[PBE] beryllium sulfate (I-4, no. 82) (remark: doubtful: it includes the strain energy of another functional's geometry): heat of formation = -1.78 eV atom⁻¹; vs experiment: formation enthalpy -1201 kJ/mol (powder, 298.15 K, evaluated thermochemical table)
[MACE-MPA-0 (machine-learned potential)] Cu2AgRu (I-4m2, no. 119): lowest optical phonon frequency at Γ (imaginary shown as negative) = 132.2 cm^-1
[LDA] Nb3HfN4 (P-6m2, no. 187): heat of formation = -1.62 eV atom⁻¹
[PBEsol] VTaC (P3m1, no. 156): density of states within about 0.2 eV of the Fermi energy = 0.390 states/eV per atom, mean Fermi speed = 2.602 10⁵ m/s, G_H = 127.5 GPa, Hill Young's modulus E_H = 326.9 GPa, elastic modulus C11 = 472.3 GPa, elastic modulus C12 = 149.2 GPa